DFT results

r2SCAN meta-GGA run on Cu6InO8 (No. 225) finished: net moment = 0.06 μB per atom
r2SCAN+D4 run on PS (No. 60) finished: net moment = 0.00 μB per atom
HSE06 hybrid DFT run on La7LuCu16O32 (No. 5) (remark: the magnetic order is undecided) finished: net moment = 0.00 μB per atom
r2SCAN meta-GGA run on Zr5Tl2C3 (R-3m) finished: net moment = 0.00 μB per atom
r2SCAN+U run on Mg3(AsO4)2 (No. 64) finished: net moment = 0.00 μB per atom
DFT (PBEsol) run on Zr6AlTe2 (No. 189) finished: net moment = 0.00 μB per atom
HSEsol run on Cs12SrHg11Sb12Se36 (Cm) finished: net moment = 0.00 μB per atom
r2SCAN meta-GGA run on Hf5Sn3C (No. 193) finished: net moment = 0.00 μB per atom
r2SCAN meta-GGA run on Pb2Zn(BO3)2 (No. 12) finished: net moment = 0.00 μB per atom
r2SCAN meta-GGA run on Pb15Zr16VO48 (P1) (remark: the magnetic order is undecided) finished: net moment = 0.04 μB per atom
r2SCAN meta-GGA run on TaMn3Ni12 (No. 229) finished: net moment = 1.04 μB per atom
DFT (PBEsol) run on Ta4C2N (R-3m) finished: net moment = 0.00 μB per atom
r2SCAN meta-GGA run on Y3Ge2 (No. 127) (remark: the magnetic order is undecided) finished: net moment = 0.13 μB per atom
r2SCAN+rVV10 run on PbMg2F6 (No. 162) finished: net moment = 0.00 μB per atom
r2SCAN meta-GGA run on α-NaFeO2-type SrHfN2 (R-3m) finished: net moment = 0.00 μB per atom
r2SCAN meta-GGA run on Tb2Pd2In (P4/mbm) (remark: 4f moments left out) finished: net moment = 0.00 μB per atom [measured: saturation moment per atom 3.82 μB (in a saturating field, 2 K, magnetisation up to 14 T along the easy c axis)]
r2SCAN meta-GGA run on Ti7S12 (No. 2) finished: net moment = 0.00 μB per atom
B3LYP run on Mg26PdSe27 (No. 225) (remark: the magnetic order is undecided) finished: net moment = 0.04 μB per atom
r2SCAN meta-GGA run on PdCu2 (No. 139) finished: net moment = 0.00 μB per atom
r2SCAN+rVV10 run on LaCu3Ge (No. 63) finished: net moment = 0.00 μB per atom
r2SCAN+rVV10 run on TlErTe2 (No. 166) (remark: 4f moments left out) finished: net moment = 0.00 μB per atom
r2SCAN+rVV10 run on MgZr6O12 (R-3) finished: net moment = 0.10 μB per atom
r2SCAN meta-GGA run on beta-Tm2Si2O7 (remark: 4f moments left out) finished: net moment = 0.00 μB per atom
B3LYP run on Ag16Al8B8OS31 (No. 1) finished: net moment = 0.00 μB per atom